{"compound": "HfCo3Si4", "space_group": "Pm", "method": "PET-OMat-S (machine-learned potential)", "remark": "doubtful: it relaxed to a cell whose proportions differ from the given one's by over 8%; without LO-TO splitting", "highest-frequency Γ mode without LO–TO splitting [cm-1]": 462}
{"compound": "ordered KTaSe1.5S0.5", "space_group": "P3m1, No. 156", "method": "r²SCAN", "remark": "without LO-TO splitting", "highest-frequency Γ mode without LO–TO splitting [cm-1]": 364}
{"compound": "CdAsP", "space_group": "R3m, No. 160", "method": "PBEsol", "remark": "without LO-TO splitting", "highest-frequency Γ mode without LO–TO splitting [cm-1]": 317}
{"compound": "In4P2NSb", "space_group": "Pmm2, No. 25", "method": "PBEsol", "remark": "without LO-TO splitting", "highest-frequency Γ mode without LO–TO splitting [cm-1]": 479}
{"compound": "ScPt6Zn", "space_group": "P4/mmm, No. 123", "method": "PBEsol", "remark": "without LO-TO splitting", "highest-frequency Γ mode without LO–TO splitting [cm-1]": 260}
{"compound": "Ni5ZnAl2", "space_group": "Cmmm, No. 65", "method": "PET-OMat-S (machine-learned potential)", "remark": "without LO-TO splitting", "highest-frequency Γ mode without LO–TO splitting [cm-1]": 328}
{"compound": "ordered Hf0.5Zr0.5CoZn", "space_group": "Amm2, No. 38", "method": "PET-OMat-S (machine-learned potential)", "remark": "without LO-TO splitting", "highest-frequency Γ mode without LO–TO splitting [cm-1]": 248}
{"compound": "B2 TaMo", "system": "lattice fixed to that of MoW", "method": "r²SCAN", "remark": "without LO-TO splitting", "highest-frequency Γ mode without LO–TO splitting [cm-1]": 248}
{"compound": "Ca4SbBr5", "space_group": "C2/m", "method": "SevenNet-l3i5 (machine-learned potential)", "remark": "without LO-TO splitting", "highest-frequency Γ mode without LO–TO splitting [cm-1]": 201}
{"compound": "Ag9Cu", "space_group": "P4/m, No. 83", "method": "GFN1-xTB (tight binding)", "remark": "without LO-TO splitting", "highest-frequency Γ mode without LO–TO splitting [cm-1]": 163}
{"compound": "SiC", "space_group": "P-3m1, No. 164", "method": "GFN1-xTB (tight binding)", "remark": "without LO-TO splitting", "highest-frequency Γ mode without LO–TO splitting [cm-1]": 847, "experiment": "SiC (3-layer polytype, F-43m): highest zone-centre phonon = 795 cm⁻¹ (Raman)"}
{"compound": "In2SnF6", "space_group": "Fm-3m, No. 225", "method": "PBEsol", "remark": "without LO-TO splitting", "highest-frequency Γ mode without LO–TO splitting [cm-1]": 539}
{"compound": "Ba2Cu2ZnO2S2", "space_group": "I4/mmm, No. 139", "method": "PBEsol", "remark": "without LO-TO splitting", "highest-frequency Γ mode without LO–TO splitting [cm-1]": 477}
{"compound": "YTaO4", "space_group": "P-4m2, No. 115", "method": "PBEsol", "remark": "without LO-TO splitting", "highest-frequency Γ mode without LO–TO splitting [cm-1]": 664, "experiment": "YTaO4 (M fergusonite (monoclinic)): highest zone-centre phonon = 825 cm⁻¹ (Raman-active modes only, Raman spectroscopy)"}
{"compound": "Mn4Co3Ni", "space_group": "I4/mmm, No. 139", "method": "rVV10", "remark": "without LO-TO splitting", "highest-frequency Γ mode without LO–TO splitting [cm-1]": 297}
{"compound": "Ca2MgPd4Al3", "space_group": "P-4m2, No. 115", "method": "MACE-MPA-0 (machine-learned potential)", "remark": "without LO-TO splitting", "highest-frequency Γ mode without LO–TO splitting [cm-1]": 285}
{"compound": "MnGaB", "space_group": "Cmmm, No. 65", "method": "PBEsol", "remark": "without LO-TO splitting", "highest-frequency Γ mode without LO–TO splitting [cm-1]": 969}
{"compound": "Mg2Ru2Ga3", "space_group": "C2/m, No. 12", "method": "PET-OMat-S (machine-learned potential)", "remark": "without LO-TO splitting", "highest-frequency Γ mode without LO–TO splitting [cm-1]": 279}
{"compound": "Ga4GeO4", "space_group": "Cmc21, No. 36", "method": "SevenNet-l3i5 (machine-learned potential)", "remark": "without LO-TO splitting", "highest-frequency Γ mode without LO–TO splitting [cm-1]": 588}
{"compound": "C5H12Cl2N4OZn", "space_group": "P-1", "system": "at 6 GPa", "method": "rVV10", "remark": "without LO-TO splitting", "highest-frequency Γ mode without LO–TO splitting [cm-1]": 3420}
{"compound": "C15 LaAl2", "method": "PBEsol", "remark": "without LO-TO splitting", "highest-frequency Γ mode without LO–TO splitting [cm-1]": 329}
{"compound": "CrCoF6", "space_group": "R-3", "method": "SevenNet-0 (machine-learned potential)", "remark": "without LO-TO splitting", "highest-frequency Γ mode without LO–TO splitting [cm-1]": 362}
{"compound": "C9H11NO3", "space_group": "P1, No. 1", "system": "pressurized to 1 GPa", "method": "PET-MAD-S 1.6+D3(BJ) (machine-learned potential)", "remark": "without LO-TO splitting", "highest-frequency Γ mode without LO–TO splitting [cm-1]": 3374}
{"compound": "KAg2TlSe2", "space_group": "P-3m1, No. 164", "method": "PET-OMat-S (machine-learned potential)", "remark": "without LO-TO splitting", "highest-frequency Γ mode without LO–TO splitting [cm-1]": 144}